crystal & symmetry & functional & remark & result & observed \\
\hline
germylrubidium & R3m & r2SCAN+rVV10 & - & calculated least direct gap 3.26 eV & - \\
PbCsBO$_{3}$ & P2$_{1}$3 & HSE06 hybrid DFT & - & calculated least direct gap 4.86 eV; calculated band gap with spin-orbit coupling 4.45 eV; density 5.05 g/cm³; energy above competing phases -4 meV/atom & - \\
WBe$_{2}$ZnN$_{4}$ & Pc & HSE06 hybrid DFT & - & calculated least direct gap 3.94 eV; calculated band gap with spin-orbit coupling 3.72 eV & - \\
TaLiOF$_{4}$ & P4/n & r2SCAN meta-GGA & - & calculated least direct gap 5.36 eV & - \\
AlAuSe$_{2}$ & I$\bar{4}$2d & HSE06 hybrid DFT & - & calculated least direct gap 1.16 eV & - \\
ZnCdP$_{2}$S$_{6}$ & C2 & HSE06 hybrid DFT & - & calculated least direct gap 3.55 eV & - \\
SnCa$_{2}$GeTe$_{4}$ & Cm & HSE06 hybrid DFT & - & calculated least direct gap 1.08 eV & - \\
GaAsH$_{2}$Br$_{2}$ & C222$_{1}$ & HSE06 hybrid DFT & - & calculated least direct gap 3.93 eV & - \\
zircon-type lanthanum vanadate & - & HSE06 hybrid DFT & - & calculated least direct gap 4.61 eV; calculated band gap with spin-orbit coupling 4.58 eV & LaVO4 (monoclinic monazite, P21/c): band gap 3.4 eV (powder, 300 K, diffuse reflectance) \\
AcCl3 & P63/m & r2SCANh & - & calculated least direct gap 6.39 eV; density 4.72 g/cm³ & density 4.81 g/cm³ \\
Na$_{2}$GeSe$_{3}$ & Cmc2$_{1}$ & r2SCAN+rVV10 & - & calculated least direct gap 2.12 eV & Na2GeSe3 (P21/c): band gap 2.6 eV (absorption edge in optical transmission) \\
Tl2SeO3 & P321 & r2SCAN+rVV10 & - & calculated least direct gap 2.81 eV & - \\
LaHTe & P4/nmm & HSE06 hybrid DFT & - & calculated least direct gap 0.55 eV & - \\
NbAlO$_{3}$ & P$\bar{6}$m2 & HSE06 hybrid DFT & - & calculated least direct gap 2.49 eV & - \\
Pb₂DySbO₆ & R3 & HSE06 hybrid DFT & 4f levels left out & calculated least direct gap 4.09 eV & - \\
cubic perovskite potassium tantalate & - & r2SCAN+rVV10 & - & calculated least direct gap 3.27 eV & smallest direct gap 4.15 eV (295 K, spectroscopic ellipsometry) \\
Rb5TaCu2P4 & P21/c & r2SCAN meta-GGA & - & calculated least direct gap 1.04 eV & - \\
Zn$_{2}$LiNaSb$_{2}$ & P$\bar{4}$m2 & HSE06 hybrid DFT & - & calculated least direct gap 1.17 eV; calculated band gap with spin-orbit coupling 0.81 eV & - \\
LaOS & Cmce & HSE06 hybrid DFT & - & calculated least direct gap 3.07 eV & - \\
ThBr₂Cl₂ & C2/m & HSE06 hybrid DFT & - & calculated least direct gap 4.89 eV & - \\
Ga$_{2}$ZnP$_{4}$ & C222$_{1}$ & HSE06 hybrid DFT & - & calculated least direct gap 1.98 eV & - \\
Mg$_{2}$LiF$_{5}$ & C2/m & r2SCAN+U & - & calculated least direct gap 8.21 eV & - \\
NaAsSe$_{2}$ & Pm & r2SCAN meta-GGA & - & calculated least direct gap 0.62 eV & NaAsSe2 (Pc): band gap 1.75 eV (powder, optical absorption edge) \\
SrLi$_{4}$Sb$_{2}$ & R$\bar{3}$m & HSE06 hybrid DFT & - & calculated least direct gap 2.06 eV & - \\
BaInGaP2 & P-6m2 & r2SCAN meta-GGA & - & calculated least direct gap 0.45 eV & - \\
BeLiSb & F$\bar{4}$3m & HSE06 hybrid DFT & - & calculated least direct gap 2.52 eV & - \\
NaZn3BO5 & P1 & HSE06 hybrid DFT & - & calculated least direct gap 3.95 eV & - \\
Sn$_{3}$RhPO$_{4}$ & R3 & HSE06 hybrid DFT & - & calculated least direct gap 1.19 eV & - \\
CuSe$_{2}$Cl & P2$_{1}$/c & r2SCAN+rVV10 & - & calculated least direct gap 0.84 eV & band gap 1.45 eV \\
rock-salt sodium fluoride & - & r2SCAN+rVV10 & - & calculated least direct gap 7.29 eV & band gap 11.5 eV (approximate value) \\
wurtz-kesterite ZnAg$_{2}$SiS$_{4}$ & - & HSE06 hybrid DFT & - & calculated least direct gap 3.07 eV & optical gap 3.28 eV (at an unstated temperature, by diffuse reflectance spectroscopy) \\
MgGe$_{2}$As$_{2}$S$_{2}$ & P$\bar{3}$m1 & HSE06 hybrid DFT & - & calculated least direct gap 1.84 eV & - \\